Simulation summary

- YScCu2Ga2 (P-3m1), (11-20) surface, 6.4 Å film: HSE06 calculated band gap Eg 0.00 eV
- Ca2SnSb2 (C2/m): v2-sregTM calculated band gap Eg 0.00 eV
- Al₂BiSb (I-42d, tetragonal), (110) face, film 13.3 angstroms in thickness: HSE06 calculated band gap Eg 1.04 eV
- AgPRb₂S₄ (P-1, triclinic), (001) face, film 10.1 angstroms in thickness: HSE06 calculated band gap Eg 3.37 eV [expt.: bulk AgPRb2S4 (P-1): band gap = 2.6 eV (298 K, diffuse reflectance)]
- Mg-Sc-Al compound MgSc₄Al₅ (P4/mmm, tetragonal): PBEsol calculated band gap Eg 0.00 eV
- Nb-Ni-Al compound NbNi₂Al₃ (P4/mmm, tetragonal): HSE06 calculated band gap Eg 0.00 eV
- Cd₂HgMg₃S₈Zn₂ (C2, monoclinic): HSE06 calculated band gap Eg 2.77 eV
- Pd₃Te₂ (palladium telluride) (Cmcm, orthorhombic): LDA calculated band gap Eg 0.00 eV
- As₂B₂GaSb (Imm2, orthorhombic), (100) face, film 3.5 angstroms in thickness: HSE06 calculated band gap Eg 1.83 eV
- Hf-Ta-Ir compound Hf₂TaIr (P4/mmm, tetragonal), (110) face, film 9.2 angstroms in thickness: r2SCAN calculated band gap Eg 0.00 eV
- Mg-Sc-Cu-Ga compound MgScCu₂Ga₂ (P-3m1, trigonal), (11-20) face, film 4.2 angstroms in thickness: HISS+SOC calculated band gap Eg 0.00 eV
- SrAuP (Cmc21), (100) surface, 12.0 Å film: HSE06 calculated band gap Eg 1.06 eV
- Zr-Pd-Zn compound ZrPd₄Zn₅ (P4/mmm, tetragonal), (110) face, film 6.5 angstroms in thickness: r2SCAN calculated band gap Eg 0.00 eV
- PbAl₂TiO₆ (lead aluminum titanium oxide) (C2/c, monoclinic): rMS-RPBEl calculated band gap Eg 3.79 eV
- Al₂As₂Ga₂NP (C2, monoclinic): AM05 calculated band gap Eg 0.45 eV
- Mg2Zn4Se4TeS (Cm): r2SCAN calculated band gap Eg 2.07 eV
- HfZr2Ag, (110) film, about 9 Å thick, with Sc for the outermost Zr: PBEsol calculated band gap Eg 0.00 eV
- CaZnGe (calcium zinc germanide) (P-62m, hexagonal), (10-10) face, film 17.9 angstroms in thickness: BEEF-vdW calculated band gap Eg 0.00 eV
- Mg-La-Zn compound Mg₂LaZn₂ (I4/mmm, tetragonal), (100) face, film 6.5 angstroms in thickness: HSE06 calculated band gap Eg 0.00 eV
- YHOS (P21/m): AM05 calculated band gap Eg 2.61 eV
- Sr-Au-Al compound Sr₂Au₂Al (Fdd2, orthorhombic), (100) face, film 5.4 angstroms in thickness: HSEsol calculated band gap Eg 0.00 eV
- Mg5ZnGa4 (P4/mmm), (110) surface, 9.3 Å film: LDA calculated band gap Eg 0.00 eV
- Ir-Rh-Ni compound Ir₄Rh₄Ni, (110)-oriented film, ~11 Å thick, indexed on the ordered crystal's axes, outermost Ir replaced by Zn: HSE06 calculated band gap Eg 0.00 eV
- Sr-Pt-Au-Al compound SrPtAuAl₅ (Imm2, orthorhombic), (100) face, film 4.1 angstroms in thickness: PBEsol calculated band gap Eg 0.00 eV
- Zr-Mo-Au compound Zr₂MoAu (P4/mmm, tetragonal), (110) face, film 9.6 angstroms in thickness: HSE06 calculated band gap Eg 0.00 eV
- CsVI3 (P63/mmc), (10-10) surface, 13.8 Å film: HSE12 (remark: not the ground state) calculated band gap Eg 4.24 eV
- Pd-Ni compound PdNi₃ (P4/mmm, tetragonal), (110) face, film 7.3 angstroms in thickness: PBEsol+DMFT calculated band gap Eg 0.00 eV
- W-Co-Rh compound WCoRh (Imm2, orthorhombic): PBEsol calculated band gap Eg 0.00 eV
- AgCuSb (P4/nmm): HSE06 calculated band gap Eg 0.00 eV
- BaAgSeF (P4/nmm), (100) surface, 8.6 Å film: HSE06 calculated band gap Eg 2.05 eV
- Pd₂NiGe₄ (palladium nickel germanide) (R-3m, rhombohedral), (11-20) face, film 9.6 angstroms in thickness: HSE12s calculated band gap Eg 0.00 eV
- W-Ru compound WRu₅ (P-62m, hexagonal): HSE06 calculated band gap Eg 0.00 eV